Computed values

Task: estimate the DFT (r2SCAN) result for w-BN in P6_3mc.
Answer: static dielectric constant 6.9
As measured, BN (phase not stated) has a static permittivity of 4.15 (283 K, at 100 Hz).

Task: estimate the DFT-PBEsol result for Zn2HfO4 in Fd-3m.
Answer: static dielectric constant 12.5

Q: What does DFT (r2SCAN) give for Sr6ZrO8 in Fm-3m?
A: The static dielectric constant is 13.7.

Q: What does DFT-PBEsol give for CsAlF4 in P4/mmm?
A: The static dielectric constant is 7.3.

Q: What does DFT-PBEsol give for ordered Mg0.2Cd0.2Zn0.6Te in Imm2 (remark: doubtful)?
A: The static dielectric constant is 10.8.

Q: What does DFT (r2SCAN) give for MgZn2Sc2O6 in R3m (on the lattice of MgZn2In2O6)?
A: The static dielectric constant is 17.2.

Q: What does DFT-PBEsol give for NaKO in R3m?
A: The static dielectric constant is 7.5.

Task: estimate the DFT-PBEsol result for ZnIn2SSe3 in P1 (remark: doubtful).
Answer: static dielectric constant 11.2

Task: estimate the DFT-PBEsol result for Cs5CuSb2 in R-3m (remark: doubtful).
Answer: static dielectric constant 16.1

Q: What does DFT-PBEsol give for Ca4GeS5 in I4 (at 2 GPa)?
A: The static dielectric constant is 20.7.

Task: estimate the DFT (r2SCAN) result for rhombohedral BaTiO3 (-1.6% biaxial strain in the (11-20) plane).
Answer: static dielectric constant 69.5
As measured, unstrained BaTiO3 (trigonal perovskite, R3m) has a static permittivity of 500 (173 to 203 K, approximate, below 100 MHz).

Q: What does DFT-PBEsol give for Na3Ag2AuF6 in C2/m (-1.6% biaxial strain in the (001) plane)?
A: The static dielectric constant is 5.8.

Q: What does DFT-PBEsol give for CdZn2SSe2 in Cm (+3% uniaxial strain along [100]) (remark: doubtful)?
A: The static dielectric constant is 10.7.

Task: estimate the DFT-PBEsol result for SnHfSiGeO7 in P1 (-1.2% uniaxial strain along [001]).
Answer: static dielectric constant 20.2

Q: What does r²SCAN+D3(BJ) give for Li2PtO3 in C2/m (at 15 GPa)?
A: The static dielectric constant is 11.3.

Task: estimate the DFT-PBEsol result for CaMg2CdO4 in Cmmm.
Answer: static dielectric constant 33.8

Task: estimate the DFT-PBEsol result for Sn3SiO8 in R-3.
Answer: static dielectric constant 27.9

Q: What does DFT-PBEsol give for RbLaIn2Cl6 in R3 (+0.8% biaxial strain in the (10-10) plane)?
A: The static dielectric constant is 12.1.

Q: What does DFT-PBEsol give for Sr3PbSe4 in Pmmm?
A: The static dielectric constant is 24.9.

Q: What does r²SCAN+D3(BJ) give for K4SeSO6 in P3m1?
A: The static dielectric constant is 7.5.

Task: estimate the DFT-PBEsol result for Li2TlAsI6 in R-3 (+1% uniaxial strain along [0001]).
Answer: static dielectric constant 17.8

Task: estimate the DFT-PBEsol result for CsGaSe2 in C2/c (at 0.5 GPa).
Answer: static dielectric constant 8.8

Q: What does DFT-PBEsol give for ordered Sr0.5Ca0.5AlSiO4F in C2?
A: The static dielectric constant is 9.9.

Task: estimate the DFT (r2SCAN) result for Sr2HgF6 in Immm.
Answer: static dielectric constant 8.2

Q: What does DFT-PBEsol give for Na2MgHgF6 in R3 (+0.5% uniaxial strain along [1-100])?
A: The static dielectric constant is 7.0.

Q: What does DFT (r2SCAN) give for ordered GaAlSTe1.5Se0.5 in P1?
A: The static dielectric constant is 9.6.

Task: estimate the r²SCAN+D3(BJ) result for rutile GeO2 in P4_2/mnm (+3% shear strain between [001] and [110]).
Answer: static dielectric constant 12.7
In experiments on unstrained GeO2 (P42/mnm), the static permittivity is 14.5 (single crystal, in the basal plane, infrared reflectance).

Q: What does DFT (r2SCAN) give for Ca2SiO4 in C2/c?
A: The static dielectric constant is 8.3.

Task: estimate the DFT (r2SCAN) result for Ca2In4S5O3 in Cm.
Answer: static dielectric constant 14.0

Task: estimate the DFT (r2SCAN) result for ordered Cd0.5Mg0.5S0.5Se0.5 in Pm.
Answer: static dielectric constant 7.9

Task: estimate the DFT-PBEsol result for Sr6STeSe4 in C2/m.
Answer: static dielectric constant 11.9

Q: What does DFT-PBEsol give for RbVOBrCl3 in P1 (remark: doubtful)?
A: The static dielectric constant is 7.4.